First-principles data

## NiB in I41/amd
r²SCAN results
ρ: 7.292 g/cm3
average nearest-neighbor distance: 1.932 Å
unit-cell parameter a: 2.939 Å
lattice constant c: 14.66 Å
minimum Ni–neighbor distance d$_{min}$: 2.083 Å
experiment: NiB (orthorhombic, Cmcm): density 7.17 g/cm³ (theoretical density)

## Ca3W2As6 in I4/mmm
rev-vdW-DF2 results
E$_{f}$: -0.38 eV atom⁻¹

## Sc$_{3}$PdGa$_{2}$ in P4/mmm
r²SCAN results
density of electronic states g(E) within roughly 0.2 eV on either side of the Fermi level: 0.394 states/eV per atom
direction-averaged Drude plasma frequency: 3.654 eV
intraband plasma energy for polarisation parallel to the basal plane: 3.865 eV
intraband plasma frequency ω$_{p}$ (E ∥ c): 3.189 eV
direction-averaged resistivity scaling figure of merit (ρ$_{0λ}$): 19.27 10⁻¹⁶ Ω m²
in-plane ρ$_{0}$ × λ (⊥ c): 16.96 10⁻¹⁶ Ω m²

## Sr$_{3}$AlO in Pm$\bar{3}$m, with the lattice vectors of Sr$_{3}$InO
HSE06 results
computed energy gap: 0.00 eV

## NaInSe$_{2}$ in P$\bar{3}$m1
r²SCAN results
mean atomic volume: 24.2 A^3/atom
experiment: NaInSe2 (R-3m): volume 23.79 Å³/atom (diffraction)

## AlY4Ga3 in P4/mmm
HSE06 results
computed energy gap: 0.00 eV

## Fe$_{7}$Al$_{2}$ in P$\bar{3}$m1
MEAM (force field) results
remark: without LO-TO splitting
highest-frequency Γ mode without LO–TO splitting: 348 cm-1

## Mg$_{2}$AgInSe$_{4}$ in I$\bar{4}$2m
r²SCAN+D3(BJ) results
orientationally averaged effective hole mass (harmonic average): 0.445 mₑ